Simulation summary

formula  symmetry  case  method  remark  result  measured
Be2Zn2S3Se  P3m1  -  DFT-LDA  -  electron effective mass m* 0.38 m0  -
CdSnSi2O7  C2  -  DFT (PBEsol)  doubtful: it includes the strain energy of another functional's geometry  formation energy per atom -2.22 eV/atom  -
Ta3ZrC4  Cmmm  -  MS2  -  D(E) averaged from about 0.2 eV below to about 0.2 eV above EF 0.295 states/eV per atom  -
Li12Sc4SO11  Amm2  -  DFT (PBEsol)  -  formation energy per atom -2.17 eV/atom  -
YSc3InN5  Cm  -  DFT (PBE)  -  mh* (harmonic average over directions) 0.524 m0  -
GaAlN2  P3m1  +1.5% axial strain along [0001] at fixed cross-section  HSE06@PBE  -  calculated direct gap Eg,dir 3.656 eV  -
NbMo3  Cmmm  -  DFT (r2SCAN)  -  a-axis length 3.184 Å; b-axis length 4.514 Å; c-axis lattice parameter 9.009 Å; theoretical density 9.767 g/cm³; mean nearest-neighbor separation 2.723 Å; shortest Nb–neighbor distance in the first coordination shell 2.762 Å  -
TaNO  C2/m  -0.8% uniaxial strain along [100]  DFT (PBEsol)  -  a-axis length 12.95 Å; b-axis length 3.878 Å; c-axis lattice parameter 6.704 Å; theoretical density 8.724 g/cm³; mean nearest-neighbor separation 1.947 Å; shortest O–neighbor distance in the first coordination shell 1.912 Å  TaNO (C2/m): a = 12.931, b = 3.874, c = 6.698 Å (powder X-ray diffraction, on the paper's own axes)